Simulation summary

Compound & Symmetry & Case & Functional & Remark & Result & experimental value \\
\hline
Na3SbTe4 & No. 221 & on the lattice of Ag3SbTe4 & PBEsol & - & ⟨d_NN⟩ 2.936 Å; mean bond length between the Na site and its 6 nearest neighbours 2.936 Å & - \\
Ge3Si5C4 & No. 6 & -1.6% biaxial strain in the (100) plane & LDA & - & DOS within ~0.4 eV of E_F 0.178 states/eV per atom & - \\
PtSTe & No. 216 & - & r2SCAN & - & B_0 51 GPa & - \\
wurtzite zinc sulfide & No. 186 & - & PBE & - & static dielectric constant κ 9.2 & ZnS (phase not stated): static permittivity = 8.32 \\
Ru & Fm-3m & - & GFN1-xTB (tight binding) & - & isotropic shear modulus μ (Hill approximation) 149.5 GPa; polycrystalline Young's modulus (Hill) 363.4 GPa; structural energy difference ΔE relative to the hcp phase 28.96 meV/atom; Poisson's ratio (Hill) 0.215; longitudinal wave speed c_L in a polycrystal 5.877 km/s; transverse wave speed c_T in a polycrystalline solid 3.540 km/s & Ru (P63/mmc): shear modulus = 172.6 GPa, longitudinal speed of sound = 6728 m/s (polycrystal, 293 K); Ru (hcp, P63/mmc): Young's modulus = 414 GPa (293 K, static), Poisson's ratio = 0.25, transverse speed of sound = 3740 m/s \\
InAs & Immm & - & PBEsol & - & DOS within ~0.4 eV of E_F 0.511 states/eV per atom; isotropic shear modulus μ (Hill approximation) 27.56 GPa; polycrystalline Young's modulus (Hill) 73.27 GPa; Poisson's ratio (Hill) 0.329; longitudinal wave speed c_L in a polycrystal 3.940 km/s; transverse wave speed c_T in a polycrystalline solid 1.987 km/s & InAs (F-43m): shear modulus = 29.5 GPa (isotropic average of measured elastic constants), Young's modulus = 74 GPa, Poisson's ratio = 0.3, longitudinal speed of sound = 4.2 km/s, transverse speed of sound = 2.35 km/s \\
HgAs2O6 & No. 162 & +1.5% biaxial strain in the (0001) plane & PBEsol & doubtful & static dielectric constant κ 14.3 & - \\
PbCdTe2 & C2/m & -1% biaxial strain in the (001) plane & HSE06 & - & calculated E_gap 0.37 eV & - \\
Cu3PTe4 & No. 121 & - & PBEsol & - & E_f 0.02 eV/atom & - \\
AlPS4 & P-42c & +2% biaxial strain in the (001) plane & PBE+D3(BJ) & without LO-TO splitting & highest phonon wavenumber at q = 0 (without LO–TO splitting) 574 1/cm & - \\
InGaS2 & No. 160 & - & PBEsol+D3(BJ) & - & E_f -0.65 eV/atom & - \\
In7PAs6 & R3 & - & GFN1-xTB (tight binding) & - & B_0 55 GPa & - \\